Within LAK, Sc2SbPO6 [#160] (remark: doubtful: it includes the strain energy of another functional's geometry) is found to have a formation energy of -2.73 eV per atom.
Within PET-OMAD-S (machine-learned potential), SnGaZnAs3 [#44] is found to have a volume of 24.3 Å³ per atom.
C7H7ClO4 [#2] (at 2 GPa) was studied in r2SCAN+D3(BJ) (remark: doubtful: two programs disagree under rVV10), where its lattice constant c equals 12.66 Å and its change in volume equals -10.12 %. In experiments on C7H7ClO4 (P-1), a = 3.729, b = 8.243, c = 13.056 Å (single crystal, 120 K, single-crystal diffraction, on the paper's own axes).
SnTiSr3O7 [#107] was studied in HSE, where its calculated smallest direct gap equals 3.863 eV and its hole mass (harmonic mean over directions) equals 1.411 m_e.
Zr3Hf3S2Se10 [#8] was studied in rev-vdW-DF2, where its formation energy equals -1.42 eV per atom.
Al8Fe4Gd [#139] was studied in PBE+U, where its largest spin moment on one atom equals 6.960 μB.
Within GGA-PBEsol, AuRbSe [#63] (+1% biaxial strain in the (001) plane) is found to have a lattice constant a of 6.830 Å, a lattice constant b of 8.444 Å, a lattice constant c of 6.729 Å, a density of 6.185 g/cm³, a mean distance to the nearest neighbour of 2.771 Å and a shortest distance from Rb to its first shell of neighbours of 3.465 Å. Experiment gives AuRbSe (Cmcm) a = 6.782, b = 8.332, c = 6.744 Å (diffraction, on the paper's own axes).
Within GGA-PBEsol, Co3W [#187] is found to have a calculated band gap of 0.00 eV.
CdPbTe2 [#123] was studied in vdW-DF-C09, where its calculated band gap equals 0.00 eV.
Pb2GeHgTe4 [#65] was studied in PET-MAD-S 1.6 (machine-learned potential), where its bulk modulus equals 40 GPa.
Cu4Al3 [#139] was studied in r²SCAN, where its density of states within about 0.2 eV of the Fermi level equals 0.184 states/eV per atom.
Within optB88-vdW, FeTi2Ga2 [P4/mbm] (remark: doubtful: it includes the strain energy of another functional's geometry) is found to have a formation energy of -0.32 eV per atom.
Ag2ScGaS4 [I-42m] was studied in GGA-PBEsol, where its bulk modulus equals 70 GPa.
SnMg2SiAs4 [#121] was studied in HSE, where its calculated smallest direct gap equals 0.803 eV.
Hf2ScRbO6 [#123] was studied in GGA-PBEsol, where its bulk modulus equals 150 GPa.
Within SevenNet-l3i5 (machine-learned potential), AgGdO2 [#194] is found to have a shear modulus (Hill average) of 26.51 GPa, a Young's modulus (Hill average) of 73.24 GPa, an elastic constant C11 of 148.7 GPa, an elastic constant C12 of 60.69 GPa, an elastic constant C13 of 74.30 GPa and an elastic constant C33 of 236.2 GPa.
Within HISS, Sc2Ir4SnGe [P4/nmm] (remark: doubtful) is found to have a density of states within about 0.4 eV of the Fermi level of 0.110 states/eV per atom.
Within GGA-PBEsol, Au2Ti [#139] (-1.5% biaxial strain in the (110) plane) (remark: doubtful) is found to have an energy relative to the unstrained cell of 10.24 meV/atom.
Ru3Ge [#221] was studied in HISS, where its density of states within about 0.2 eV of the Fermi level equals 0.429 states/eV per atom, its spin polarisation near the Fermi level equals -48.99 % and its largest spin moment on one atom equals 1.488 μB.
BiHg2BaSb [#11] was studied in PET-OMat-S (machine-learned potential), where its formation energy equals -0.39 eV per atom.
β-MnO2 [P42/mnm] (+1.5% biaxial strain in the (001) plane) was studied in TASK, where its largest spin moment on one atom equals 2.969 μB. In experiments on unstrained MnO2 (rutile, P42/mnm), the ordered moment is 2.34 μB (for Mn, neutron scattering).
Within vdW-DF2, ZrInSn [Cmcm] is found to have a density of states within about 0.2 eV of the Fermi level of 0.525 states/eV per atom.
Co2WNb2Ti [#107] (+3% biaxial strain in the (001) plane, other dimensions held) was studied in r²SCAN, where its density of states within about 0.4 eV of the Fermi level equals 1.097 states/eV per atom, its energy relative to the unstrained cell equals 39.28 meV/atom and its mean in-plane stress, positive in tension equals 13.30 GPa.
Within HSE, InCrBF6 [P1] (spins up-up-down) is found to have a net magnetic moment of 0.15 μB per atom.